Simulation summary

DFT (r2SCAN) gives Ba2LiNi in R3m, #160 (remark: without LO-TO splitting) a highest-frequency Γ mode without LO–TO splitting of 313 cm^-1.
hybrid DFT (HSE06) gives KRbMg3GeP4 in P2 (+1.2% uniaxial strain along [001]) (remark: without LO-TO splitting) a highest-frequency Γ mode without LO–TO splitting of 380 cm^-1.
DFT (PBEsol) predicts that Pb3Se2Te3Zn2 in R3m, #160 (using the Hg3Zn2Se2Te3 cell parameters) (remark: doubtful: this method may have relaxed the cell to another structure than the given one; without LO-TO splitting) has a highest-frequency Γ mode without LO–TO splitting of 221 cm^-1.
DFT (r2SCAN) predicts that PdV5 in Cmmm, #65 (remark: without LO-TO splitting) has a highest-frequency Γ mode without LO–TO splitting of 292 cm^-1.
DFT (PBEsol) predicts that Ag2GeMgTe4 in I-42m, #121 (remark: without LO-TO splitting) has a highest-frequency Γ mode without LO–TO splitting of 243 cm^-1.
MACE-MPA-0 (machine-learned potential) predicts that Al2Ca6O in C2/m, #12 (remark: without LO-TO splitting) has a highest-frequency Γ mode without LO–TO splitting of 266 cm^-1.
PET-OMAD-S (machine-learned potential) gives L10 IrTa (remark: without LO-TO splitting) a highest-frequency Γ mode without LO–TO splitting of 183 cm^-1.
DFT (PBEsol) predicts that CGe3 in R-3m, #166 (remark: without LO-TO splitting) has a highest-frequency Γ mode without LO–TO splitting of 636 cm^-1.
DFT (PBEsol) gives Sr2AgAuO4 in C2/m (remark: without LO-TO splitting) a highest-frequency Γ mode without LO–TO splitting of 554 cm^-1.
PET-OMat-S (machine-learned potential) gives HfNbTa in I4mm, #107 (remark: without LO-TO splitting) a highest-frequency Γ mode without LO–TO splitting of 189 cm^-1.
DFT (PBEsol) gives LaVO4 in I41/a (at 1.5 GPa) (remark: without LO-TO splitting) a highest-frequency Γ mode without LO–TO splitting of 841 cm^-1. In the lab, LaVO4 (monazite, P21/c) at ambient pressure shows a highest zone-centre phonon of 881 cm⁻¹ (infrared).
hybrid DFT (HSE06) predicts that AlCu2Ru in F-43m, #216 (remark: without LO-TO splitting) has a highest-frequency Γ mode without LO–TO splitting of 306 cm^-1.
PET-OMat-S (machine-learned potential) predicts that GeLaNi2 in R-3m, #166 (remark: without LO-TO splitting) has a highest-frequency Γ mode without LO–TO splitting of 247 cm^-1.
SevenNet-0 (machine-learned potential) gives V4ZnC2Sb in P-6m2 (remark: without LO-TO splitting) a highest-frequency Γ mode without LO–TO splitting of 551 cm^-1.
SevenNet-0 (machine-learned potential) gives LaRhSi in P4/nmm, #129 (using the CaRhSi cell parameters) (remark: without LO-TO splitting) a highest-frequency Γ mode without LO–TO splitting of 323 cm^-1.
DFT (PBEsol) predicts that B5PAs3Sb in R3m (remark: without LO-TO splitting) has a highest-frequency Γ mode without LO–TO splitting of 761 cm^-1.
PET-OMat-S (machine-learned potential) gives LuCoIrGe2 in I-4m2 (-1.5% biaxial strain in the (001) plane) (remark: without LO-TO splitting) a highest-frequency Γ mode without LO–TO splitting of 299 cm^-1.
DFT (r2SCAN) predicts that AgGaTe2 in I-42d, #122 (+3% (110) biaxial strain, out-of-plane dimension fixed) (remark: without LO-TO splitting) has a highest-frequency Γ mode without LO–TO splitting of 187 cm^-1.
r2SCAN+D3(BJ) gives O4SbSc in I41/a, #88 (remark: without LO-TO splitting) a highest-frequency Γ mode without LO–TO splitting of 761 cm^-1.
DFT (PBEsol) predicts that GaRhZn2 in P63/mmc, #194 (remark: without LO-TO splitting) has a highest-frequency Γ mode without LO–TO splitting of 265 cm^-1.
hybrid DFT (HSE06) gives YFe2Ga2C in P4/mmm (-1.5% biaxial strain in the (001) plane) (remark: without LO-TO splitting) a highest-frequency Γ mode without LO–TO splitting of 612 cm^-1.
MACE-MPA-0 (machine-learned potential) predicts that Na2SeSnTe3Zn in Cm, #8 (remark: without LO-TO splitting) has a highest-frequency Γ mode without LO–TO splitting of 191 cm^-1.
hybrid DFT (HSE06) predicts that LaMgZn in P-62m, #189 (remark: without LO-TO splitting) has a highest-frequency Γ mode without LO–TO splitting of 242 cm^-1.
MACE-MPA-0 (machine-learned potential) predicts that Hg3MgTe5Zn in R3m, #160 (uniaxial strain ∥ [11-20]: -1.2%) (remark: without LO-TO splitting) has a highest-frequency Γ mode without LO–TO splitting of 246 cm^-1.
DFT (r2SCAN) predicts that In3As2S in P-3m1 (remark: without LO-TO splitting) has a highest-frequency Γ mode without LO–TO splitting of 189 cm^-1.
DFT (r2SCAN) predicts that KYSSe in R3m (remark: without LO-TO splitting) has a highest-frequency Γ mode without LO–TO splitting of 258 cm^-1.
DFT (PBEsol) gives CGe2Si2 in R3m, #160 (-1.2% (0001) biaxial strain) (remark: without LO-TO splitting) a highest-frequency Γ mode without LO–TO splitting of 750 cm^-1.
PET-OMAD-S (machine-learned potential) gives CuGa4InSe8 in P-42m, #111 (remark: without LO-TO splitting) a highest-frequency Γ mode without LO–TO splitting of 275 cm^-1.
Hartree-Fock+SOC gives AlI4Li in I-4, #82 (-1.5% (100) biaxial strain) (remark: without LO-TO splitting) a highest-frequency Γ mode without LO–TO splitting of 340 cm^-1.
DFT (PBEsol) predicts that Ga2PdRu in Fm-3m, #225 (remark: without LO-TO splitting) has a highest-frequency Γ mode without LO–TO splitting of 196 cm^-1.
DFT (PBEsol) predicts that Al2GeS in I-42d, #122 (-1.5% (110) biaxial strain, out-of-plane dimension fixed) (remark: without LO-TO splitting) has a highest-frequency Γ mode without LO–TO splitting of 398 cm^-1.
DFT (r2SCAN) predicts that CdTe4Zn3 in P-4m2, #115 (+0.8% (001) biaxial strain) (remark: without LO-TO splitting) has a highest-frequency Γ mode without LO–TO splitting of 189 cm^-1.